First-principles data

| crystal | space group | system | theory | remark | result | measured |
|---|---|---|---|---|---|---|
| orthorhombic Bi1 Br1 O2 Sr1 | Cmcm | - | MACE-MPA-0 (machine-learned potential) | - | volume 22.2 Å³/atom | volume 20.88 Å³/atom (diffraction) |
| Bi1 S1 Sb1 Te2 | - | two-dimensional crystal | r2SCAN | - | computed band gap 1.04 eV | - |
| bcc elemental lithium | - | neutral C at an interstitial site (C_i), 54-atom simulation cell | LDA | - | density of states within about 0.4 eV of the Fermi level 0.472 states/eV per atom | - |
| monoclinic Li2 N4 Nb1 Ta1 | C2/m | - | WC | - | computed band gap 0.91 eV | - |
| orthorhombic Ga2 N5 Sc3 | Immm | - | r2SCAN | - | bulk modulus 220 GPa | - |
| NbVN2 | P-6 | neutral Nb-on-V antisite (site 2 of 3), 36-atom cell | PBEsol | - | mean outward shift of the defect site's first shell of neighbours 0.044 Å; largest shift of a host atom 0.045 Å | - |
| cubic Na2 Nb1 O6 Ta1 | Fm-3m | - | PBE | doubtful | hole mass (harmonic mean over directions) 1.653 m_e | - |
| cristobalite-like boron orthophosphate | - | vanadium incorporated on the P sublattice, 1 out of 5 | HSE06 | - | computed widest gap near the Fermi level 5.078 eV; computed gap between filled and empty levels 5.078 eV | - |
| orthorhombic C1 Li2 Sr2 Te1 (100) surface | Pmn2_1 | 6.2-Å-thick slab | PBEsol | - | surface energy 0.30 J/m2 | - |
| rhombohedral Al1 As1 Ga1 Sb1 | R3m | neutral antisite As on the Ga sublattice (AsGa), +0.8% biaxial strain in the (0001) plane of the ordered structure, 28-atom supercell, referenced to the pure elements | r2SCAN | doubtful | defect formation energy 1.72 eV | - |
| orthorhombic P2 Ta1 V1 (010) surface | Imm2 | 8.2-Å-thick slab | r2SCAN | - | density of states within about 0.2 eV of the Fermi level 0.627 states/eV per atom | - |
| orthorhombic Sb2Se3 (diantimony triselenide) | Pnma | two-dimensional crystal, 2-layer | HSE06@PBE | - | ionization energy 5.25 eV | Sb2Se3 (orthorhombic, Pbnm setting, Pnma): ionisation energy 5.13 eV ((100) face, XPS valence band edge and secondary electron cut-off) |
| Ta | - | (110) film, about 14 Å thick, with W for the outermost Ta | PBEsol | - | work function 4.80 eV | - |
| TaGe2 (tantalum digermanide) | - | (0001)-cut slab, roughly 11 angstroms thick | PBE | - | density of states within about 0.2 eV of the Fermi level 0.708 states/eV per atom | - |
| trigonal As1 Ga1 In1 N1 (11-20) surface | P3m1 | 7.5-Å-thick slab | PBEsol | - | surface energy 0.54 J/m2 | - |
| rutile-type silicon(IV) oxide (110) surface | - | 15.0-Å-thick slab | PBE | - | electron affinity 4.02 eV | SiO2 (amorphous): electron affinity 0.9 eV (298 K) |